Na3Ga3Te2O12 in Ia-3d
functional: HSE06
calculated band-gap energy: 4.00 eV

calcium-ferrite-type CaGa2O4 in Pnma, start: r²SCAN
functional: GW (G0W0 from r²SCAN)
calculated band-gap energy: 5.69 eV

silver arsenate in P4̄3n, #218
functional: HSE06
calculated band-gap energy: 1.32 eV
experiment: optical gap = 1.55 eV (from a Tauc plot for direct transitions, at an unstated temperature, by diffuse reflectance, on a powder)

rubidium magnesium tin selenide Rb₂MgSnSe₄ in I4̄2m, #121
functional: HSE06
calculated band-gap energy: 2.95 eV

rubidium orthosilicate in I4̄, #82, spin-unpolarized
functional: r²SCAN
calculated band-gap energy: 2.81 eV

gallium nitride in R3̄, #148
functional: HSE06
calculated band-gap energy: 3.06 eV
experiment: GaN (adamantine): band gap = 3.4 eV (300 K)

silver chloride in F4̄3m, #216
functional: r²SCAN+rVV10
calculated band-gap energy: 1.53 eV
experiment: AgCl (Fm-3m): band gap = 3.25 eV (4.2 K, optical absorption)

hafnium dichloride in P6₃/mmc, #194
functional: r²SCAN+rVV10
calculated band-gap energy: 0.96 eV

CsTi4Ru10Al4Sb2 in I4/mmm
functional: r²SCAN
calculated band-gap energy: 0.00 eV

gadolinium yttrium gallium oxide GdY₁₇Ga₆O₃₆ in Cm, #8
functional: HSE06
calculated band-gap energy: 4.85 eV

Li2BaSnTe4 in I-42m
functional: r²SCAN+rVV10
calculated band-gap energy: 0.81 eV

PbBr2 in Pca21
functional: HSE06+D3
calculated band-gap energy: 3.32 eV
experiment: PbBr2 (Pnma): optical gap = 3.97 eV (8 K, polarized reflectance)

H₂O₂Zn₂ in Cmc2₁, #36
functional: an optimally tuned hybrid with spin-orbit coupling
calculated band-gap energy: 4.81 eV

Ac₂CsSb₂Te₂Y in R3̄m, #166
functional: r²SCAN+rVV10
calculated band-gap energy: 0.53 eV

Gd7Cu16HfO32 in P1
functional: r²SCAN+U
calculated band-gap energy: 0.18 eV

Lu₆Os₆Ga₁₇ intermetallic in Fm3̄m, #225
functional: r²SCAN
calculated band-gap energy: 0.00 eV